Simulation summary

TiMoP (#31)
functional: optB86b-vdW
density of states within about 0.4 eV of the Fermi level: 0.579 states/eV per atom

Mg3ZnO4 (#166), under uniaxial strain of -1% in the [11-20] direction
functional: PBE+D3(BJ)
volume: 9 Å³/atom

Lu2Ni3Si5 (#72)
functional: GGA-PBE
theoretical band gap: 0.0 eV

Sn2V2Te5 (P-3m1), on the lattice of Ge2V2Te5
functional: rVV10
mean distance to the nearest neighbour: 2.880 Å
mean distance from the Sn site to its 6 nearest neighbours: 3.106 Å

InGa3O6 (Cm)
functional: GGA-PBE
formation energy: -1.7 eV/atom

MoSSe (#186)
functional: MACE-MPA-0+D3(BJ) (machine-learned potential)
shear modulus (Hill average): 39.97 GPa
Young's modulus (Hill average): 101.0 GPa
elastic constant C11: 240.8 GPa
elastic constant C12: 52.49 GPa
elastic constant C13: 18.22 GPa
elastic constant C33: 80.91 GPa

Pt5PdGe2Si (#38)
functional: r²SCAN
volume: 15 Å³/atom

MnNbSi2 (#4)
functional: AM05
net magnetic moment: 0.2 μB/atom

Sr2ZrNbO6 (Pmm2)
functional: GGA-PBEsol
density: 5.587 g/cm³
mean distance to the nearest neighbour: 2.191 Å
lattice constant a: 4.072 Å
lattice constant b: 8.162 Å
lattice constant c: 4.072 Å
mean distance from the Nb site to its 5 nearest neighbours: 2.021 Å

Mg4PdZn (C2/m), +0.5% uniaxial strain along [010]
functional: DFT-LDA
density of states within about 0.2 eV of the Fermi level: 0.282 states/eV per atom

high quartz (silica)
functional: GGA-PBE
theoretical smallest direct gap: 5.729 eV
experimental value: SiO2 (P42/mnm): optical gap 8.75 eV (single crystal, 290 K, optical absorption threshold)

magnesium chromite (#36), under uniaxial strain of -0.5% in the [001] direction
functional: rigid-ion Morse (force field)
volume: 10 Å³/atom
experimental value: unstrained MgCr2O4 (Fd-3m): volume 10.33 Å³/atom (diffraction)

Hg6SSe5 (#146)
functional: GGA-PBEsol
shear modulus (Hill average): 14.09 GPa
Young's modulus (Hill average): 38.74 GPa
elastic constant C11: 71.75 GPa
elastic constant C12: 45.72 GPa
elastic constant C13: 36.95 GPa
elastic constant C33: 82.88 GPa

ZnS (P63mc), started as P63mc
functional: HSE06@PBE
theoretical smallest direct gap: 3.412 eV
experimental value: ZnS (sphalerite, F-43m): band gap 3.6 eV

Y3Sc2AlN6 (Cm)
functional: GGA-PBEsol
volume: 12 Å³/atom

Pt2Ni2GeSi3 (Pm), +1.6% biaxial strain in the (100) plane
functional: GGA-PBE
longest distance from Ni to its first shell of neighbours: 3.077 Å
strain normal to the (100) plane: -1.500 %

Ga5P2As3 (#160)
functional: GGA-PBEsol
formation energy: -0.3 eV/atom

Mn6GaSn (#187)
functional: revPBE
net magnetic moment: 1.2 μB/atom

In2GaAlO6 (#187)
functional: PBEsol+D3(BJ)
theoretical smallest direct gap: 1.774 eV

lead sulfide, two-dimensional crystal
functional: PBE+SOC
hole mass (harmonic mean over directions): 0.174 m_e

TiMoC (#119), (001)-plane biaxial strain: -0.5%
functional: GGA-PBE
volume: 13 Å³/atom

MnSbO3 (#160), under biaxial strain of -3% in the (0001) plane, other dimensions fixed
functional: revTPSS
largest spin moment on one atom: 3.623 μB

GeSi5N8 (I-4), +3% biaxial strain in the (001) plane
functional: GGA-PBEsol
volume: 10 Å³/atom

Ga4Se3S (#156)
functional: DFT-LDA
hole mass (harmonic mean over directions): 0.256 m_e